Calculated properties

AlNi2Y2 (Immm) | DFT (r2SCAN) | density of states within about 0.2 eV of the Fermi level: 0.656 states/eV per atom
Cd4Pd3 (Immm) | DFT-PBEsol | density of states within about 0.2 eV of the Fermi level: 0.289 states/eV per atom
HfFe2Al (Fm-3m), +1% uniaxial strain along [110] | DFT (r2SCAN) | density of states within about 0.2 eV of the Fermi level: 0.980 states/eV per atom | mean Fermi velocity: 2.388 10⁵ m/s | spin polarisation near the Fermi level: -46.44 % | largest spin moment on one atom: 2.337 μB | energy relative to the unstrained cell: -2.862 meV/atom | uniaxial stress, positive in tension: -0.027 GPa
Y3Te2S2 (C2/m) | DFT (LDA) | density of states within about 0.2 eV of the Fermi level: 0.391 states/eV per atom
ScRhGeAl4 (P4/mmm) | MS0 | density of states within about 0.2 eV of the Fermi level: 0.365 states/eV per atom
Al4Nb (I4/m) | r2SCAN+D3(BJ)-ATM+SOC | density of states within about 0.2 eV of the Fermi level: 0.490 states/eV per atom
Ta2NbN3 (P-6), +1.5% biaxial strain in the (0001) plane | DFT (LDA) | density of states within about 0.2 eV of the Fermi level: 0.119 states/eV per atom
Sn4CuAu2Co (P3m1) | MVS | density of states within about 0.2 eV of the Fermi level: 0.394 states/eV per atom
AgAuBr5 (C2/m) | DFT-PBEsol (remark: doubtful: the cells may differ in a second way, such as a distortion that only some of them made, so their differences needn't come from the stated change) | density of states within about 0.2 eV of the Fermi level: 0.344 states/eV per atom
In4SeS (Amm2), (001)-plane biaxial strain: +1% | r2SCAN+SOC | density of states within about 0.2 eV of the Fermi level: 0.208 states/eV per atom
Pd2CoTi2Si4 (P-3m1), under uniaxial strain of +0.8% in the [11-20] direction | v2-sregTM | density of states within about 0.2 eV of the Fermi level: 0.601 states/eV per atom
β-W, -1.5% uniaxial deformation along [110], cell otherwise fixed | DFT (LDA) (remark: doubtful) | density of states within about 0.2 eV of the Fermi level: 0.374 states/eV per atom
ZnCuRuMg (Pmmm), (001)-plane biaxial strain: +2.4% | WC | density of states within about 0.2 eV of the Fermi level: 0.469 states/eV per atom | mean Fermi velocity: 4.051 10⁵ m/s | energy relative to the unstrained cell: 11.49 meV/atom | mean in-plane stress, positive in tension: 5.376 GPa
CoSrSb (P6_3/mmc) | DFT-PBEsol (remark: doubtful) | density of states within about 0.2 eV of the Fermi level: 1.102 states/eV per atom
TaMnSe3 (P2_1/m), at 4 GPa | DFT (LDA) | density of states within about 0.2 eV of the Fermi level: 0.502 states/eV per atom | largest spin moment on one atom: 2.955 μB
MoNi3 (Pmmn), +0.8% biaxial strain in the (001) plane | MS0 | density of states within about 0.2 eV of the Fermi level: 0.735 states/eV per atom
L21 AlCo2Ta, (001) in-plane biaxial strain of +1%, no out-of-plane cell relaxation | DFT (r2SCAN) | density of states within about 0.2 eV of the Fermi level: 0.205 states/eV per atom | mean Fermi velocity: 4.836 10⁵ m/s | spin polarisation near the Fermi level: 100 % | largest spin moment on one atom: 1.179 μB | energy relative to the unstrained cell: 3.724 meV/atom | mean in-plane stress, positive in tension: 4.658 GPa [observed: unstrained AlCo2Ta (Fm-3m): ordered moment = 0.75 μB (for Co)]
SnAlCa6O2 (Fm-3m) | DFT (LDA) | density of states within about 0.2 eV of the Fermi level: 0.646 states/eV per atom
ZrMo2S3Te3 (P3m1) | r2SCAN+rVV10 (remark: doubtful) | density of states within about 0.2 eV of the Fermi level: 0.342 states/eV per atom
Pd4LaCa3 (P4/mmm) | DFT-PBEsol | density of states within about 0.2 eV of the Fermi level: 0.356 states/eV per atom | shear modulus (Hill average): 25.74 GPa | Young's modulus (Hill average): 68.01 GPa | elastic constant C11: 106.1 GPa | elastic constant C12: 43.07 GPa | elastic constant C13: 46.20 GPa
Ge2S2SeTe (Pm) | vdW-DF3-opt2 | density of states within about 0.2 eV of the Fermi level: 0.286 states/eV per atom
Au4AgBa2Sb3 (P-4m2) | hybrid DFT (HSE06) | density of states within about 0.2 eV of the Fermi level: 0.226 states/eV per atom
AlFe2Mn (P4/mmm) | HISS | density of states within about 0.2 eV of the Fermi level: 0.319 states/eV per atom | spin polarisation near the Fermi level: -17.44 % | largest spin moment on one atom: 4.060 μB
AgYO3 (R-3c), constrained to the YCuO3 lattice | DFT-PBEsol (remark: doubtful) | density of states within about 0.2 eV of the Fermi level: 0.124 states/eV per atom
Ni3Pd2Co2 (Cm) | DFT-PBEsol | density of states within about 0.2 eV of the Fermi level: 1.130 states/eV per atom | spin polarisation near the Fermi level: -75.73 % | largest spin moment on one atom: 1.887 μB
AuAsSe (P2_1/m) | optB88-vdW | density of states within about 0.2 eV of the Fermi level: 0.460 states/eV per atom
Al3CuNi4 (Pmmm) | vdW-DF-cx | density of states within about 0.2 eV of the Fermi level: 0.588 states/eV per atom
alpha-VSr2O4 (I4/mmm) | DFT (r2SCAN) | density of states within about 0.2 eV of the Fermi level: 0.282 states/eV per atom | spin polarisation near the Fermi level: 96.93 % | largest spin moment on one atom: 0.997 μB
PtNiTa2 (Pmm2), at 2 GPa | hybrid DFT (HSE06) | density of states within about 0.2 eV of the Fermi level: 0.717 states/eV per atom | mean Fermi velocity: 3.916 10⁵ m/s
Ru4WMo5 (P4/mmm) | DFT (LDA) | density of states within about 0.2 eV of the Fermi level: 1.291 states/eV per atom
In2AuAg2Co (P-4m2) | DFT (r2SCAN) | density of states within about 0.2 eV of the Fermi level: 0.371 states/eV per atom
B1 CdO, -4.5% uniaxial deformation along [001], cell otherwise fixed | WC+SOC | density of states within about 0.2 eV of the Fermi level: 0.138 states/eV per atom